{"compound": "Al4S4SeTe", "space_group": "#8", "system": "-4.5% equibiaxial strain in (100)", "method": "HSEsol", "calculated energy gap [eV]": 1.03}
{"compound": "AuInPdTi", "space_group": "#216", "method": "r²SCAN", "calculated energy gap [eV]": 0.00}
{"compound": "AlCu2GaSe2Te2", "space_group": "#5", "method": "HSE", "calculated energy gap [eV]": 1.54}
{"compound": "Ba2O5Sc2", "space_group": "#123", "system": "under an applied pressure of 9 GPa", "method": "HSE", "calculated energy gap [eV]": 3.04}
{"compound": "N2SiZn", "space_group": "#166", "method": "GW (G0W0@PBEsol)", "calculated energy gap [eV]": 3.50}
{"compound": "Ni3V2O8", "space_group": "Cmce", "method": "HSE", "calculated energy gap [eV]": 3.68, "expt.": "band gap 2.29 eV (Kagome staircase, single crystal, 300 K, optical absorption)"}
{"compound": "ordered Hg0.25Zn0.75S", "space_group": "#156", "method": "TASK", "calculated energy gap [eV]": 2.12}
{"compound": "Ca5F4N4Sr3", "space_group": "#8", "method": "r2SCAN+D3(BJ)-ATM", "calculated energy gap [eV]": 2.05}
{"compound": "AlInO6SnSr", "space_group": "#146", "method": "LDA", "calculated energy gap [eV]": 2.01}
{"compound": "SrPb3S4", "space_group": "R-3m", "system": "+1% uniaxial strain along [1-100], other dimensions held", "method": "Hartree-Fock+SOC", "calculated energy gap [eV]": 6.00}
{"compound": "BaInPtZn", "space_group": "#160", "method": "HSE", "calculated energy gap [eV]": 0.00}
{"compound": "Hf3S8Sr2", "space_group": "#12", "method": "HSE", "calculated energy gap [eV]": 2.61}
{"compound": "Cl3I", "space_group": "#2", "system": "under an applied pressure of 4 GPa", "method": "HSE06+D3", "calculated energy gap [eV]": 2.58}
{"compound": "Na2CdCl4", "space_group": "Cmmm", "method": "HSE", "calculated energy gap [eV]": 5.36}
{"compound": "AgCd2InO4", "space_group": "#121", "method": "HISS", "calculated energy gap [eV]": 1.59}
{"compound": "RhV4", "space_group": "#12", "method": "LDA", "calculated energy gap [eV]": 0.00}
{"compound": "TaTi2W2", "space_group": "#139", "method": "PBEsol+SOC", "calculated energy gap [eV]": 0.00}
{"compound": "Cu2GaInS4", "space_group": "#82", "system": "+3.6% shear deformation between [001] and [110]", "method": "HISS", "calculated energy gap [eV]": 2.33}
{"compound": "AlCNSi", "space_group": "#156", "system": "under uniaxial strain of -2.4% in the [11-20] direction, other dimensions fixed", "method": "rSCAN", "calculated energy gap [eV]": 3.65}
{"compound": "ordered ZrS1.5Se0.5", "space_group": "#6", "method": "HSE", "calculated energy gap [eV]": 1.43}
{"compound": "Ag3Sn", "space_group": "#25", "method": "HSE", "calculated energy gap [eV]": 0.00, "expt.": "Ag3Sn (Pmmn): band gap 0 eV (a metal, no gap)"}
{"compound": "beta-N4Si3", "space_group": "#176", "method": "HSE", "calculated energy gap [eV]": 5.79, "expt.": "N4Si3 (amorphous): band gap 5.0 eV (approximate value)"}
{"compound": "Ga2NP", "space_group": "#160", "method": "r2SCAN-L", "calculated energy gap [eV]": 0.00}
{"compound": "Pd2InGa", "space_group": "P4/mmm", "method": "N12", "calculated energy gap [eV]": 0.00}